Task: estimate the HSEsol result for TiNiAl6 in C2 (uniaxial [100] strain of -1.6%).
Answer: calculated energy gap 0.0 eV

Task: estimate the hybrid DFT (HSE06) result for Hg7Se5Te2 in R3m ((0001)-plane biaxial strain: -1.5%).
Answer: calculated energy gap 0.0 eV

Task: estimate the rVV10 result for TaSe2 in Fmm2 (-1% biaxial strain in the (010) plane).
Answer: calculated energy gap 0.0 eV
In the lab, unstrained TaSe2 (2H, P63/mmc) shows a band gap of 0 eV (a metal, no gap).

Task: estimate the GW (G₀W₀@r²SCAN) result for CsZnInCl6 in P312.
Answer: calculated energy gap 6.5 eV

Q: What does hybrid DFT (HSE06) give for RuCoNi2Si8 in R-3m (-3% strain along the [1-100] axis, no transverse cell relaxation)?
A: The calculated energy gap is 0.0 eV.

Task: estimate the HSE12s result for CuNbO3 in P2_1/c ((001) plane strained biaxially by +2%, remaining dimensions unchanged).
Answer: calculated energy gap 2.2 eV
In experiments on unstrained CuNbO3 (C2/m), the optical gap is 2.0 eV (at an unstated temperature).

Q: What does GW (G₀W₀@HSE06) give for Cu2ZnSnS4 in Fmm2?
A: The calculated energy gap is 1.0 eV.

Task: estimate the hybrid DFT (HSE06) result for SrCuSBr in P4/nmm.
Answer: calculated energy gap 1.7 eV

Q: What does PBEsol0 give for CdZnSeTe in R3m?
A: The calculated energy gap is 1.4 eV.

Q: What does DFT (r2SCAN) give for PtInSi in P4/nmm (uniaxial [110] strain of -0.75%)?
A: The calculated energy gap is 0.0 eV.

Task: estimate the hybrid DFT (HSE06) result for AgCu in P4/mmm (uniaxial [100] strain of +1%).
Answer: calculated energy gap 0.0 eV

Q: What does hybrid DFT (HSE06) give for Lu6TeO12 in R-3 (using the Sc6TeO12 cell parameters)?
A: The calculated energy gap is 5.1 eV.

Q: What does GLLB-SC give for InGaO3 in P6_1?
A: The calculated energy gap is 4.4 eV.
In experiments on InGaO3 (β-Ga2O3 type, C2/m), the band gap is 3.3 eV (approximate).

Q: What does mBJ give for Ag2CdSiS2Se2 in C2 ((001)-plane biaxial strain: +0.8%)?
A: The calculated energy gap is 1.8 eV.

Q: What does HSE06@PBE give for Li2CAs2 in I4/mmm?
A: The calculated energy gap is 1.2 eV.

Task: estimate the DFT-LDA result for Sr6SiGeO2 in P4/mmm.
Answer: calculated energy gap 0.0 eV